| Formula | Symmetry | System | lab value | Method | Remark | Result |
|---|---|---|---|---|---|---|
| CoSbS | Pca21 | - | CoSbS (Pbca): band gap = 0.69 eV (undoped, from high-temperature resistivity, Arrhenius fit of resistivity) | SCAN0 | - | calculated band-gap energy 2.24 eV |
| Al₃CuFe₂ | No. 123 | - | - | r²SCAN | - | volume per atom 11.9 Å³ per atom |
| MoGeO₂ | No. 166 | - | - | PBEsol+DMFT | - | largest long-lived d-shell local moment in the paramagnetic state 0.119 μ_B; maximum instantaneous local moment of a d shell 1.634 μ_B; quasi-particle mass in units of the bare band mass 1.129 |
| ZnO2 | Pa-3 | -1.5% biaxial strain in the (001) plane | - | HSE06 | - | calculated direct band gap 4.569 eV |
| NbRu3B | Pm-3m | - | - | HISS+SOC | - | VRH Poisson's ratio 0.227; aggregate compressional wave velocity VP 7.575 km/s; isotropic aggregate VS 4.503 km/s; Debye temperature ΘD from the average sound velocity 633.2 K |
| FeMn₂Ta₃ | No. 123 | - | - | GGA-PBEsol | - | net spin moment 0.10 μ_B/atom |
| KHClI | Pm | - | - | GGA-PBEsol | without LO-TO splitting | ω_max(Γ) 1811 1/cm |
| Hf₄C₃N | No. 123 | - | - | PET-MAD-S 1.6 (machine-learned potential) | - | Voigt–Reuss–Hill shear modulus 173.1 GPa; Young's modulus (Voigt–Reuss–Hill average) 412.3 GPa; C11 442.8 GPa; C12 151.1 GPa; C13 77.69 GPa; C33 503.5 GPa |
| Al₂YLa | No. 123 | - | - | r²SCAN+SOC | - | volume per atom 25.5 Å³ per atom |
| MnCu₂SiSe₄ | No. 121 | ε_biax = +0.8% in the (001) plane | - | HSE06 | - | net spin moment 0.62 μ_B/atom |
| PtHfSSe₃ | No. 156 | - | - | optB88-vdW | - | volume per atom 23.3 Å³ per atom |
| BaSrMoWO8 | I-4m2 | - | - | LDA+U | - | Debye temperature ΘD from the average sound velocity 246.1 K |
| tin triphosphide | No. 25 | in the SnAs₃ lattice | - | MACE-MPA-0 (machine-learned potential) | doubtful: it relaxed to a cell whose proportions differ from the given one's by over 8%; without LO-TO splitting | ω_max(Γ) 336 1/cm |
| PbV₂ | No. 139 | - | - | PET-OMat-S (machine-learned potential) | - | formation energy 0.29 eV/atom |
| Hf₃SiC | No. 221 | - | - | BEEF-vdW | - | electronic DOS in a window of about ±0.2 eV centered on the Fermi energy 0.737 states/eV per atom |
| MgBi2ZrO6 | R-3 | - | - | GGA-PBEsol | - | Voigt–Reuss–Hill shear modulus 55.47 GPa; Young's modulus (Voigt–Reuss–Hill average) 139.2 GPa; C11 187.1 GPa; C12 82.70 GPa; C13 44.63 GPa |
| Mg₂CaH₆ | No. 123 | ε_biax = +0.8% in the (110) plane | - | PET-MAD-S 1.6 (machine-learned potential) | - | strain energy per atom 0.497 meV per atom; direction-averaged in-plane stress σip (positive for tension) 0.834 GPa |
| orthorhombic silicon(IV) sulfide | No. 72 | +3% uniaxial strain parallel to [100] | - | DD-RSH-CAM | - | calculated band-gap energy 5.20 eV |
| Sn₃NbS₈ | No. 164 | 1 GPa | - | LDA | - | lowest q = 0 optical phonon frequency ν_opt (minus sign if imaginary) -38.58 1/cm |
| RuPtW₂ | No. 38 | - | - | GGA-PBEsol | - | Debye temperature ΘD from the average sound velocity 364.6 K |
| In₂Ni₂Ge | No. 164 | - | - | GGA-PBEsol | without LO-TO splitting | ω_max(Γ) 205 1/cm |
| Rb2AlF6 | P-3m1 | - | - | GGA-PBEsol | - | bulk elastic modulus 26 GPa |
| PdSn2 | Fm-3m | - | - | r²SCAN | - | electronic DOS in a window of about ±0.2 eV centered on the Fermi energy 0.362 states/eV per atom; mean Fermi velocity ⟨vF⟩ 10.25 10⁵ m/s |
| Cu₂AgSbO₄ | No. 121 | - | - | SevenNet-l3i5 (machine-learned potential) | doubtful: it relaxed to a cell whose proportions differ from the given one's by over 8% | volume per atom 13.9 Å³ per atom |
| V₂GeO | No. 160 | - | - | MACE-MPA-0 (machine-learned potential) | doubtful: it relaxed to a cell whose proportions differ from the given one's by over 8% | Voigt–Reuss–Hill shear modulus 46.60 GPa; Young's modulus (Voigt–Reuss–Hill average) 125.1 GPa; C11 217.6 GPa; C12 130.2 GPa; C13 77.95 GPa; C33 196.1 GPa |
| iron monoboride | No. 63 | - | FeB (Pnma): ordered moment = 1.1 μB (for Fe, 4 K, magnetisation) | r²SCAN | - | electronic DOS in a window of about ±0.2 eV centered on the Fermi energy 0.469 states/eV per atom; mean Fermi velocity ⟨vF⟩ 3.893 10⁵ m/s; spin polarization around the Fermi energy -48.55 %; maximum atom-resolved spin moment 2.041 μ_B |
| Zn2Al2Se3Te2 | P-3m1 | - | - | PET-OMAD-S+D3(BJ) (machine-learned potential) | - | C44 16.35 GPa; VRH Poisson's ratio 0.291 |
| cotunnite (lead dichloride) | No. 62 | 8 GPa | PbCl2 (orthorhombic, Pnma) at ambient pressure: band gap = 4.88 eV (298 K) | LDA (VWN) | - | calculated direct band gap 3.718 eV |
| AlY₃C | No. 221 | - | - | GGA-PBEsol | - | formation energy -0.45 eV/atom |
| Y2TeS | P63/mmc | - | - | HSE06 | - | bulk elastic modulus 81 GPa |
| Zn₂AuLuY₂ | No. 164 | - | - | r²SCAN-L | - | formation energy -0.52 eV/atom |
| Zn₂SrO₃ | No. 71 | - | - | TASK | - | effective mass of electrons 0.34 m₀ |